formula & symmetry & case & theory & remark & calculated band-gap energy [eV] & measured \\
\hline
gray As & R-3m & at 2 GPa, started as R-3m & PBE+D3(BJ) & - & 0.00 & As (Cmce) at ambient pressure: band gap 0.29 eV (quoted from a scanning tunnelling study) \\
rhombohedral PbLaAl2O6 & R32, No. 155 & - & PBEsol & - & 0.00 & - \\
cubic SrTiO3 & Pm-3m & +0.5% biaxial strain in the (001) plane & GW (G₀W₀@PBE) & - & 3.15 & unstrained SrTiO3 (perovskite, Pm-3m): band gap 3.3 eV \\
monoclinic aluminium chloride & C2/m, No. 12 & at 1 GPa & GW (G₀W₀@PBE) & - & 7.71 & - \\
monoclinic Na2VAlO4 & C2/m, No. 12 & spins alternating (001) planes & r2SCAN & - & 0.59 & - \\
Hf3Se5Te & - & two-dimensional (2D) nanosheet, +1.6% uniaxial strain along a shortest lattice vector & LDA & - & 0.37 & - \\
monoclinic HfZr3S2Se6 & Pm, No. 6 & - & HSE03 & doubtful: the step to a band edge, which was taken from another method's bands, may not hold here & 0.69 & - \\
tetragonal hafnium titanate & P-4m2, No. 115 & - & PBE0 & - & 4.63 & HfTiO4 (orthorhombic, Pbcn): optical gap 3.42 eV (film, as deposited, indirect allowed transition, XPS Hf:Ti 0.48:0.52, optical absorption) \\
rhombohedral NaBiSe2 & R-3m, No. 166 & on the lattice of AgBiSe2 & PBEsol & - & 0.85 & - \\
monoclinic Cd5PbS6 & Cm, No. 8 & on the lattice of Cd5HgS6 & PBE+D3 & - & 1.13 & - \\
rocksalt strontium oxide & Fm-3m, No. 225 & at 8 GPa & GW (G₀W₀@PBE) & - & 4.90 & SrO (Fm-3m) at ambient pressure: band gap 5.7 eV \\
BiSbSeTe2 & - & sheet & HSE06@PBE & - & 1.08 & - \\